Calculated properties

compound & space group & theory & volume [Å³ per atom] & measured \\
\hline
AgTlSe2 & P-31m & optB86b-vdW & 28.2 & volume 28.01 Å³/atom (diffraction) \\
CsCl-type IrZr & - & HSEsol & 17.4 & volume 18.26 Å³/atom (diffraction) \\
TiCu3LiS4 & P-43m & revPBE & 19.3 & - \\
AlSc2 & P63/mmc & AM05 & 20.7 & - \\
Co2Na7O6 & C2/c & MS2 & 14.0 & volume 14.47 Å³/atom (diffraction) \\
rhombohedral perovskite cesium germanium chloride & - & HSEsol & 31.2 & - \\
alpha-boron suboxide & - & vdW-DF2 & 7.5 & volume 7.37 Å³/atom (diffraction) \\
chalcopyrite manganese germanium diarsenide & - & PBE & 23.6 & - \\
W2BiEuO9 & Pnma & B3LYP & 14.6 & volume 13.99 Å³/atom (293 K, diffraction) \\
V5Ge3 & I4/mcm & BEEF-vdW & 13.9 & V5Ge3 (P63/mcm): volume 14.23 Å³/atom (diffraction) \\
Au2LaGe2 & I4/mmm & LAK & 22.0 & - \\
HfAu3 & Pmmn & r2SCAN-L & 18.4 & - \\